Within r2SCAN+rVV10, O at the N position (O_N) in Li2MnN2 (P-3m1, trigonal) (site fraction 1/18) (remark: doubtful: the moment doesn't fit the electron count, so bands are partly filled on this k-mesh) is found to have a calculated widest gap near the Fermi level of 1.084 eV and a calculated gap between filled and empty levels of 0.000 eV.
Within HSE06@PBE, a neutral Se-on-Hg antisite in MgHgSe2 (P3m1) (36-atom cell) (remark: doubtful) is found to have a calculated widest gap near the Fermi level of 1.462 eV.
Hf substituting for Ti in CoTiO3 (R-3) (1 in 8) was studied in PW91, where its calculated widest gap near the Fermi level equals 0.377 eV and its calculated gap between filled and empty levels equals 0.000 eV. Experiment gives undoped CoTiO3 (R-3) a band gap of 2.28 eV.
WMoS4 (P-6m2) (under +3% of biaxial strain in the (0001) plane) was studied in rSCAN, where its calculated widest gap near the Fermi level equals 0.482 eV and its calculated gap between filled and empty levels equals 0.482 eV. When unstrained WMoS4 (alloy, P63/mmc) is measured, the band gap is 1.4 eV (photoluminescence at ambient conditions).
Within r2SCAN, ordered InAs0.25P0.75 (P-43m, cubic) is found to have a calculated widest gap near the Fermi level of 0.773 eV and a calculated gap between filled and empty levels of 0.773 eV.
Within PBE, a neutral H interstitial in Ga3Al3P4As2 (Pmm2) (24-atom cell) is found to have a calculated widest gap near the Fermi level of 0.991 eV and a calculated gap between filled and empty levels of 0.000 eV.
A neutral missing Pt atom (v_Pt) in potassium chloroplatinite (P4/mmm, tetragonal) (cell size N_atoms = 28) was studied in HSE06+D3(BJ)-ATM, where its calculated widest gap near the Fermi level equals 2.993 eV, its calculated gap between filled and empty levels equals 0.000 eV, its net spin moment of the cell equals 2 μB and its largest spin moment on one atom equals 0.340 μB.
Ga3P2As (I-4m2, tetragonal) was studied in r2SCAN, where its calculated widest gap near the Fermi level equals 1.759 eV and its calculated gap between filled and empty levels equals 1.759 eV.
Li4H8O4Br3Cl (Pm, monoclinic) was studied in HSE06, where its calculated widest gap near the Fermi level equals 6.015 eV and its calculated gap between filled and empty levels equals 6.015 eV.
Within PBEsol, a nanosheet of Bi2InSbS2Te4 is found to have a calculated widest gap near the Fermi level of 0.711 eV and a calculated gap between filled and empty levels of 0.711 eV.
HfGeTi2O8 (P3, trigonal) was studied in HSE06, where its calculated widest gap near the Fermi level equals 5.177 eV and its calculated gap between filled and empty levels equals 5.177 eV.
Within rSCAN, a neutral missing Ge atom (v_Ge) (site 1 of 3) in ordered Sn0.25Ge0.75O2 (P2, monoclinic) (cell size N_atoms = 24) is found to have a calculated widest gap near the Fermi level of 1.503 eV and a calculated gap between filled and empty levels of 0.728 eV.
Within BLYP, 4H-SiC (P63mc) is found to have a calculated widest gap near the Fermi level of 2.513 eV and a calculated gap between filled and empty levels of 2.513 eV. Experimentally, it has a band gap of 3.23 eV (4H, approximate).
A neutral F interstitial (F_i) in ordered Cd0.5Zn0.5O (P3m1, trigonal) (cell size N_atoms = 36) was studied in PBEsol, where its calculated widest gap near the Fermi level equals 0.208 eV and its calculated gap between filled and empty levels equals 0.000 eV.
YMn2O4 (C2/c) was studied in vdW-DF-cx (remark: not the ground state), where its calculated widest gap near the Fermi level equals 0.642 eV and its calculated gap between filled and empty levels equals 0.642 eV.
Mo2SSeTe2 (P3m1) was studied in LDA, where its calculated widest gap near the Fermi level equals 0.325 eV and its calculated gap between filled and empty levels equals 0.325 eV.